First-principles data

Crystal, Symmetry, Case, Functional, Result, lab value
Na3Au7Ga5, C2, no spin, r2SCAN, density 9.89 g cm⁻³; cohesive energy (E_coh) 3.07 eV/atom; DOS at EF 0.262 per eV per atom, -
RbCoO2, I-42d, -, HSE06, computed min. direct gap 2.78 eV, -
K2NaCrF6, Fm-3m, -, r2SCAN, atomic volume 13.9 Å³ per atom, "volume 14.17 Å³/atom (293 K, diffraction)"
Bi2NbO5Cl, Cm, -, HSE06+D3, formation energy from the elements -1.81 eV/atom, -